Benchmark for CuAlCl4 (P-42c)

### Lattice constant a
| source | value | notes |
|---|---|---|
| measured | 5.441 Å | single crystal, single-crystal X-ray diffraction |
| measured | 5.43 Å | single crystal, single-crystal X-ray diffraction |
| r²SCAN | 5.404 Å | calculated |
| PBEsol | 5.4 Å | calculated |

### Band gap
| source | value | notes |
|---|---|---|
| measured | 4.39 eV | optical gap, powder, diffuse reflectance |
| measured | 4.3 eV | optical gap, powder, diffuse reflectance edge |
| PBE+D3 | 2.65 eV | calculated |
| PBE | 2.67 eV | calculated |
| r2SCAN+D4 | 3.13 eV | calculated |
| r²SCAN | 3.07 eV | calculated |
| PBEsol+D3(BJ) | 2.59 eV | calculated |
| PBE+D3(BJ) | 2.61 eV | calculated |
| rSCAN | 3.09 eV | calculated |
| DD-r2SCANH with spin-orbit coupling | 6.36 eV | calculated |
| PBEsol | 2.60 eV | calculated |
| rev-vdW-DF2 | 2.57 eV | calculated |
| r2SCAN+rVV10 | 3.10 eV | calculated |
| TASK | 4.33 eV | calculated |
| optB86b-vdW | 2.63 eV | calculated |
| HSE06 | 4.49 eV | calculated |

### Lattice constant c
| source | value | notes |
|---|---|---|
| measured | 10.113 Å | single crystal, single-crystal X-ray diffraction |
| measured | 10.096 Å | single crystal, single-crystal X-ray diffraction |
| PBEsol | 9.876 Å | calculated |
| r²SCAN | 10.02 Å | calculated |